Computed values

Formula & Space group & System & measured & Theory & Remark & Bulk modulus [GPa] \\
\hline
ordered NiGe$_{0.5}$Si$_{0.5}$ & P2$_{1}$/m & - & - & MACE-MPA-0 (machine-learned potential) & - & 150 \\
Ta$_{4}$AlTe$_{4}$Se$_{4}$ & F$\bar{4}$3m & - & - & PET-MAD-S 1.6 (machine-learned potential) & - & 55 \\
GaAl2As2Bi & P3m1 & on the lattice of GaAl2As2Sb & - & PET-OMAD-S (machine-learned potential) & - & 62 \\
WN & P-6m2 & on the lattice of NbN & unstrained WN (P-6m2): bulk modulus = 383 GPa & PET-OMat-S (machine-learned potential) & - & 258 \\
K$_{2}$La$_{2}$V$_{3}$O$_{10}$ & I4/mmm & - & - & CHGNet 0.3.0 (machine-learned potential) & - & 70 \\
LuVIn & Fmm2 & - & - & MACE-MPA-0 (machine-learned potential) & - & 60 \\
HfMoN$_{2}$ & P$\bar{3}$m1 & - & - & PET-OMat-S (machine-learned potential) & - & 274 \\
TlIn$_{2}$P$_{3}$ & I$\bar{4}$m2 & - & - & PET-OMat-S (machine-learned potential) & - & 54 \\
LaPd2Si3 & P6/mmm & - & - & PBEsol & - & 133 \\
wurtzite GaP & P63mc & - & GaP (F-43m): bulk modulus = 91.43 GPa & PBE & - & 77 \\
manganese monoselenide & Fm$\bar{3}$m & at p = 3 GPa & - & SevenNet-0 (machine-learned potential) & - & 76 \\
InSc$_{2}$N$_{3}$ & P$\bar{3}$m1 & same cell size and shape as YSc$_{2}$N$_{3}$ & - & PBE & - & 151 \\
PbCdO$_{2}$ & Pmma & - & - & vdW-DF-cx & doubtful: it relaxed to a cell whose proportions differ from the given one's by over 8% & 105 \\
Mo3W5N8 & C2/m & - & - & PET-OMat-S (machine-learned potential) & doubtful: the cells may differ in a second way, such as a distortion that only some of them made, so their differences needn't come from the stated change & 356 \\
LiMgAs & P4/nmm & - & - & PBEsol & - & 53 \\
Zr$_{2}$TiN & P6$_{3}$/mmc & - & - & MACE-MPA-0 (machine-learned potential) & - & 108 \\
titanium(III) nitride & - & - & bulk modulus = 277 GPa & PET-OMAD-S (machine-learned potential) & - & 284 \\
TaZn2 & Fd-3m & - & - & PBE & - & 154 \\
ordered Sn$_{0.375}$Si$_{0.625}$ & C2/c & - & - & GFN1-xTB (tight binding) & - & 76 \\
rock-salt MnO & Fm-3m & - & bulk modulus = 151.6 GPa (rock salt, 280 K, adiabatic, pulse ultrasonics) & MACE-MPA-0 (machine-learned potential) & not the ground state & 180 \\
Nb$_{3}$S$_{4}$ & P6$_{3}$/m & - & - & PBEsol & - & 103 \\
PbGe7 & Pmm2 & - & - & LDA & - & 64 \\
CdPb3TeSe3 & Cm & - & - & MACE-MPA-0 (machine-learned potential) & doubtful & 26 \\
Hg4SeTe3 & I-42m & - & - & Stillinger-Weber (force field) & - & 44 \\